DFT results

formula  symmetry  case  experiment  method  remark  computed band gap [eV]
HfSeTe  -  nanosheet, isotropic in-plane strain of +2.4%  -  optB88-vdW  doubtful: so small a gap may close between the k-points  0.04
O3SiZn  Ibam  +2.4% uniaxial deformation along [001]  -  HSE06@PBE  -  5.20
Li4SbTaO6  C2  -  -  GGA-PBE  -  3.08
Co4NiSi10  C2/m  -  -  r²SCAN  -  0.00
Cl6CoIr  -  nanosheet, isotropic in-plane strain of +2.25%  -  TPSS  -  1.05
AlCu4In3O8  C2/m  -  -  HSE  -  1.90
F3HHgMg  Cmcm  -  -  HSE03  -  4.22
cubic SrSnO3  Pm-3m  -  SrSnO3 (Pnma): band gap = 4.1 eV  HSE  -  3.12
Mg3S5SeSn3  P3m1  -  -  GGA-PBE  -  0.20
WRuN  P4/nmm  +2.4% uniaxial strain along [100]  -  r2SCAN+SOC  -  0.00
MgCdZn2O4  Amm2  -  -  GGA-PBE  -  0.74
Hf2N3Ti  P-3m1  biaxially strained by +3% in the (0001) plane  -  revTPSS  -  0.00
cubic AlN  F-43m  +2% axial strain along [001] at fixed cross-section  unstrained AlN (zincblende, F-43m): band gap = 5.34 eV  PBE0+D4  -  5.18
2H-SZn  -  -  band gap = 3.91 eV (2H, 2 K, gap at Gamma)  GGA-PBE  -  2.07
CoPd  R-3m  biaxially strained by -1.5% in the (0001) plane  unstrained Pd0.5Co0.5 (alloy): band gap = 0 eV (metallic, no gap)  r²SCAN  not the ground state  0.00
AlAsInP  Pmm2  -  -  PBE0@PBE  -  2.19
Cu2GaInO4  P2/m  -1% uniaxial deformation along [100]  -  PBEsol+D3(BJ)  -  0.70
AgLiO6Ta2  Cmmm  -  -  HSE06@PBE  -  3.52
Co5FeMnPt  Pmmm  -1% uniaxial deformation along [010]  -  GGA-PBEsol  -  0.00
Na2NbO6Ta  Pmm2  pressure: 12 GPa  -  HSE06@PBE  -  3.97
GaInP2  Cm  +0.75% uniaxial deformation along [100]  GaInP2 (phase not stated): band gap = 1.83 eV (p-type)  GGA-PBE  -  0.69
SiTi  Cmmm  -3% uniaxial deformation along [001]  unstrained SiTi (Pnma): band gap = 0 eV (metallic, no gap)  GGA-PBE  -  0.00
STeZn2  P3m1  P3m1-ordered, unlike-pair fraction 25%  ZnS0.5Te0.5 (alloy): band gap = 2.36 eV  PBEsol+U  -  0.56
Mo3S5Se3W  Cm  -  -  HSE06@PBE  -  1.20